First-principles data

| formula | space group | functional | remark | result | measured |
|---|---|---|---|---|---|
| beta-NiGa | - | DFT-PBEsol | - | cell parameter a 2.873 Å | a = 2.896 Å |
| PrPt2 | Fd-3m | MS2 | - | cell parameter a 7.709 Å | a = 7.709 Å |
| Eu3Fe5O12 garnet | - | r²SCAN+rVV10 | - | cell parameter a 12.436 Å | a = 12.498 Å (garnet) |
| AuTeI | P21/c | RPBE | it relaxed far from the starting structure | cell parameter a 9.515 Å; b 8.026 Å; c 7.534 Å; ∠(a, c) 103.64 ° | a = 7.313, b = 7.624, c = 7.255 Å (crystal structure determination, on the paper's own axes) |
| MgCr2O4 | Fd-3m | r²SCAN+D3 | - | cell parameter a 8.308 Å | a = 8.333 Å (picrochromite, spinel, 299 K, X-ray diffraction) |
| Heusler Co2TiAl | - | r²SCAN0 | - | cell parameter a 5.894 Å | a = 5.85 Å (powder X-ray diffraction) |
| PbCuAsS3 | Pmn21 | r²SCAN0 | - | cell parameter a 7.590 Å; b 8.166 Å; c 8.984 Å | a = 7.636, b = 8.081, c = 8.747 Å (diffraction, on the paper's own axes) |
| LiBO2 | P21/c | optB88-vdW | - | cell parameter a 5.852 Å; b 4.385 Å; c 6.390 Å; ∠(a, c) 115.30 ° | a = 5.853, b = 4.346 Å (monoclinic, infinite BO2 chains, single crystal, P2_1/c setting, single-crystal XRD, on the paper's own axes) |